According to r²SCAN+rVV10, Mg2Sc2Te5 [P6_3/mmc, No. 194] has a crystal binding energy relative to isolated atoms of 3.94 eV/atom. According to r²SCAN, Cu3O4 [P-1, No. 2] has a D_calc of 5.29 g/cm^3, an E_compound − E_competing phases of 69 meV atom⁻¹, a crystal binding energy relative to isolated atoms of 3.89 eV/atom and a Fermi-level density of states of 0.21 per eV per atom. At the r²SCAN level, a (110)-oriented surface of L21 AlCo2Nb shows a surface formation energy of 2.64 J/m2. According to the study of a defect (r²SCAN+rVV10, against HSE06's band edges, with one trapped carrier's self-interaction removed), Li replacing Mg in Br36HfMg6Pd5 [P321, No. 150] has a formation energy of the dopant with the Fermi level at midgap of 0.89 eV. According to r²SCAN+rVV10, Ge24MoNaSn6Te32 [R3m, No. 160] has a largest site-resolved magnetic moment of 2.23 μB, a saturation magnetization of 0.00 T and an energy of the lowest non-ferromagnetic order relative to the ferromagnetic state of -8 meV per magnetic atom. At the r²SCAN level, AlAs2CsSe5 [P1, No. 1] shows an atomic volume of 31.8 Å^3/atom. According to GGA-PBEsol, Sc4Hf3O12 [P-1] has an atomic volume of 11.5 Å^3/atom. At the r²SCAN level, AgBa3CdF3S3 [P-4m2, No. 115] shows an atomic volume of 22.5 Å^3/atom. At the r²SCAN level, C3IrW4 [P-6m2, No. 187] shows a B0 of 380 GPa. According to HSE06, orthorhombic lithium magnesium nitride has a calculated Eg of 3.45 eV. When LiMgN (alloy, Fm-3m) is measured, the band gap is 3.3 eV. According to r²SCAN, Mg6Rh [Cmcm, No. 63] has a magnetic moment of 0.00 μB per atom. At the the study of a defect in HSE06 (with r²SCAN's lattice and size correction) level, a vacant O site in Hf7O16Te [P1, No. 1] shows a depth of the defect donor level from the conduction band edge (HSE06 hybrid functional) of 2.60 eV and a HSE06 energy separation between the deepest anion vacancy level and the nearer band edge of 1.72 eV.